DFT results

With PET-OMat-S (machine-learned potential), we obtain for AlGa$_3$P$_4$ [R3m] (under 3 GPa) a volume of 20.1 A^3/atom.
In experiments on TaPt3 (Pmmn), the volume is 15.39 Å³/atom (diffraction). Calculations on TaPt3 [Pmmn] with EAM (force field) yield a volume of 16.1 A^3/atom.